Formula  Symmetry  Case  Theory  Remark  Result  measured
TaWMoP3  Cm  -3% biaxial strain in the (100) plane  DFT (PBE)  -  distance from phosphorus to the furthest atom in its first coordination sphere 2.520 Å; lattice strain perpendicular to the (100) planes 1.829 %  -
trigonal InBPSb  P3m1, trigonal  -  DFT (PBE)  -  volumetric mass density 5.556 g cm⁻³; average nearest-neighbor distance 2.501 Å; unit cell dimension a 3.281 Å; length of lattice vector c 26.78 Å; avg. NN distance at the B site (4 neighbors) 2.050 Å  -
Sc2AlN3  P-3m1  +3% uniaxial strain along [1-100]  rSCAN  -  E_strained − E_unstrained 10.03 meV per atom; longitudinal stress in uniaxial tension (+) or compression (−) 10.24 GPa  -
tetragonal K2PdCl4  P4/mmm, tetragonal  +1.5% (001) biaxial strain  r2SCAN meta-GGA  without LO-TO splitting  highest phonon wavenumber at q = 0 (without LO–TO splitting) 320 cm⁻¹  unstrained K2PdCl4 (P4/mmm): highest zone-centre phonon = 336 cm⁻¹ (vibrational spectroscopy)
trigonal Cr3O  P-31c, trigonal  uniaxial strain ε = -1.2% along [0001]  DFT (PBEsol)  -  V/N 9.9 Å3/atom  -
rock salt AgBr  -  -1% (111) biaxial strain  WC  -  electron effective mass m* 0.18 m_0  unstrained AgBr (Fm-3m): electron mass = 0.29 m_e
24R-SiC  R3m, rhombohedral  (0001)-plane biaxial strain: +3%, cell clamped out of plane  vdW-DF  -  electron effective mass m* 0.44 m_0  unstrained SiC (α, P63mc): electron mass = 0.6 m_e (averaged effective mass)
monoclinic TaNbMo2  P2/m, monoclinic  -  DFT (PBE)  without LO-TO splitting  highest phonon wavenumber at q = 0 (without LO–TO splitting) 234 cm⁻¹  -
tetragonal LiLaSb2  P4/nmm, tetragonal  -1.5% (001) biaxial strain  WC  doubtful  DOS near E_F (about ±0.2 eV) 0.166 states/eV per atom  -
Cd5S4Te  I-4m2  -  r2SCAN meta-GGA  -  computed VBM–CBM gap 0.96 eV  CdS0.8Te0.2 (alloy): optical gap = 2.0 eV (film, direct allowed transition, Tauc plot)
HfSiO4  Cmmm  -2% biaxial strain in the (001) plane  PET-OMAD-S (machine-learned potential)  without LO-TO splitting  highest phonon wavenumber at q = 0 (without LO–TO splitting) 892 cm⁻¹  unstrained HfSiO4 (I41/amd): highest zone-centre phonon = 1022 cm⁻¹ (powder, Raman spectroscopy)
hexagonal Ti3C2Ta  P6_3/mmc, hexagonal  -  r2SCAN meta-GGA  -  DOS near E_F (about ±0.4 eV) 0.577 states/eV per atom  -
SnGeSi2O8  C2  -0.8% uniaxial strain along [100]  rigid-ion Morse (force field)  -  longitudinal stress in uniaxial tension (+) or compression (−) -0.186 GPa  -
cubic SrHfO3  Pm-3m, cubic  fixed SrRuO3 cell  DFT (PBEsol)  -  incompressibility 310 GPa  -
trigonal TiWC  P3m1, trigonal  -  r2SCAN meta-GGA  -  V/N 12.5 Å3/atom  -
C15 ScAl2  Fd-3m, cubic  uniaxial strain ∥ [111]: +1.5%, transverse dimensions constant  r2SCAN meta-GGA  -  DOS near E_F (about ±0.2 eV) 0.556 states/eV per atom  -
trigonal GaAlAs2  P3m1, trigonal  -0.8% (0001) biaxial strain  DFT (PBE)  -  V/N 23.7 Å3/atom  -
gamma-CuI  -  -2.25% (111) biaxial strain  DFT (PBEsol)  without LO-TO splitting  highest phonon wavenumber at q = 0 (without LO–TO splitting) 156 cm⁻¹  unstrained CuI (F-43m): highest zone-centre phonon = 133 cm⁻¹ (single crystal, 80 K, Raman)
zinc blende SiGe  -  -  DFT-LDA  -  computed VBM–CBM gap 0.47 eV  Si0.5Ge0.5 (alloy, amorphous): optical gap = 1.45 eV (film, hydrogenated a-Si,Ge:H, about 50 at.% Ge, glow discharge, Tauc plot)
monoclinic Pt2Pd2GeSi3  Pm, monoclinic  -  PET-OMat-S (machine-learned potential)  -  incompressibility 150 GPa  -
wurtzite SnC  P63mc  -  revTPSS  -  V/N 16.2 Å3/atom  -
monoclinic GeSiO4  C2, monoclinic  uniaxial strain ε = -1.5% along [100]  DFT (PBE)  -  V/N 15.8 Å3/atom  -
monoclinic TaNbN2  C2/m, monoclinic  -  r2SCAN meta-GGA  -  unit cell dimension a 10.36 Å; b 3.095 Å; length of lattice vector c 5.461 Å; volumetric mass density 11.59 g cm⁻³; average nearest-neighbor distance 2.141 Å; β angle of the conventional unit cell 98.66 degrees  -
Cd4Zn3S7  Imm2  -  PET-OMAD-S+D3(BJ) (machine-learned potential)  -  enthalpy of formation -0.74 eV atom⁻¹  -
tetragonal Sr2BiNbO6  I4/m, tetragonal  under 5 GPa  DFT-LDA  -  electron effective mass m* 0.55 m_0  -
sinoite (Si2N2O)  -  -2% (001) biaxial strain  DFT-LDA  -  E_strained − E_unstrained 9.057 meV per atom; mean in-plane normal stress in the tension-positive convention -5.886 GPa  -
rock-salt CsCl  Fm-3m  -  GW (G₀W₀@PBE)  -  computed VBM–CBM gap 7.42 eV  CsCl (Pm-3m): band gap = 8.3 eV
trigonal Sn3S5Se  P3m1, trigonal  (0001)-plane biaxial strain: -2.25%, cell clamped out of plane  PBE+D3(BJ)  -  average nearest-neighbor distance 2.577 Å; minimum first-shell coordination distance d_min of S 2.565 Å; distance from sulfur to the furthest atom in its first coordination sphere 2.569 Å  -
tetragonal NbRu2Al  P4/mmm, tetragonal  under +2.25% shear between [110] and [001]  PET-OMAD-S (machine-learned potential)  -  frequency of the lowest Γ-point optical mode (negative values denote imaginary frequencies) 161.7 cm⁻¹  -
arsenopyrite-type CoSb2  -  +2% (001) biaxial strain  DFT (PBE)  -  DOS near E_F (about ±0.4 eV) 0.293 states/eV per atom  -
AlGa2N3  Imm2  +1.5% biaxial strain in the (001) plane  PBE0@PBE  -  computed E_g (direct) 4.291 eV  AlGa2N3 (alloy, P63mc): band gap = 4.09 eV (film, photoluminescence peak)
trigonal Bi8Se3Te  P3m1, trigonal  -  r2SCAN meta-GGA  doubtful: it includes the strain energy of another functional's geometry  enthalpy of formation -0.14 eV atom⁻¹  -